At the r²SCAN level, NaZr3TiN5 in C2/m shows a compression modulus of 230 GPa.

According to r²SCAN, α-AlF3 in R-3c has a calculated direct band gap of 9.00 eV. When it is measured, the band gap is 11.0 eV (approximate value).

At the r²SCAN+rVV10, averaged at 300 K level, CdAl2Se4 in Fd-3m shows an avg. mh* of 0.62 m0.

According to r²SCAN, Zn₄TeS₃ in I4̄2m, #121 has a crystal density of 4.67 g/cm3, an E_hull (compound itself excluded from the hull) of 42 meV/atom and an E_coh per atom of 2.96 eV/atom.

At the r²SCAN+D4 level, Nb2O4BrF in Cm shows a cell volume per atom of 15.9 A^3/atom.

According to r²SCAN, TiAl2 in I41/amd has a calculated band-gap energy of 0.00 eV.

At the anisotropic Eliashberg theory in r²SCAN level, YNb₄TcOs₄ in P4/mmm, #123 shows a superconducting transition temperature from anisotropic Eliashberg theory with the r2SCAN functional of 2.7 K.

According to r²SCAN, from the optical spectrum, TiOsP in P6̄2m, #189 has a Drude plasma energy ħω_p of 2.82 eV.

At the evGW0 level, sodium metavanadate in P2₁/m, #11 shows a calculated band-gap energy of 6.09 eV. Measurements on NaVO3 (C2/c) find a band gap of 3.1 eV (powder, 295 K, diffuse reflectance).

According to r²SCAN, PdSe2 in Pa-3 has a magnetic moment of 0.00 μ_B/atom.

At the r²SCAN level, MgGeO3 in R3c shows a cell volume per atom of 9.4 A^3/atom. Experimentally, MgGeO3 (C2/c) has a volume of 10.88 Å³/atom (293 K, diffraction).

At the r²SCAN level, PbZrO3 in R3c shows a cell volume per atom of 14.6 A^3/atom. Experiment gives PbZrO3 (Pbam) a volume of 14.27 Å³/atom (100 K, diffraction).

According to HSE, manganese(III) oxide in R3̄, #148 has a largest site-resolved magnetic moment of 4.08 Bohr magnetons, a μ_0M_s of 0.00 T and an E(lowest non-FM order) − E(FM) of -53 meV per magnetic atom. When Mn2O3 (Pbca) is measured, the ordered moment is 3.3 μB (for Mn, 2 K, neutron powder diffraction).

At the rev-vdW-DF2 level, Th₂SiI₂ in P3̄m1, #164 shows a crystal density of 7.24 g/cm3 and a density of states at the Fermi level of 0.40 per eV per atom.

According to PBEsol, for the best-conducting or the mean polarisation, SrAuZn in P6̄m2, #187 (wavelength: 633, thickness: 10) has a lowest plasmon energy (best-conducting or mean polarization) of 3.97 eV.

At the HSE level, Ag₃BiI₆ in P312, #149 shows a calculated direct band gap of 2.82 eV, a crystal density of 5.28 g/cm3 and an E_hull (compound itself excluded from the hull) of 39 meV/atom.

At the GGA-PBEsol level, thorium monosulfide in P6₃/mmc, #194 shows a cell volume per atom of 22.9 A^3/atom. In experiments on ThS (Fm-3m), the volume is 22.93 Å³/atom (diffraction).

According to r²SCAN with spin-orbit coupling, silver bismuth sulfide in Fd3̄m, #227 has an energy gap from the r2SCAN meta-GGA with spin-orbit interaction of 0.56 eV. In experiments on AgBiS2 (phase not stated), the band gap is 0.9 eV (reflectivity).

At the HSE level, GaPN2 in Pc shows a cell volume per atom of 12.5 A^3/atom.

At the r²SCAN level, Cs₂TlInF₆ in Fm3̄m, #225 shows a cell volume per atom of 21.1 A^3/atom.

At the HSE level, antimony(III) oxyfluoride in P2₁/c, #14 shows a calculated direct band gap of 4.41 eV.

According to r²SCAN, YbPd₂Ge₂ in I4/mmm, #139 has a magnetic moment of 0.00 μ_B/atom.

At the r²SCAN, at 300 K with vibrations level, Tm₆Zn₂₃ in Fm3̄m, #225 shows a phonon-corrected volume V at 300 K from the r2SCAN meta-GGA of 16.84 A^3/atom.

At the GGA-PBEsol level, Sr₅PdCd₄ in P4/m, #83 shows a calculated band-gap energy of 0.00 eV.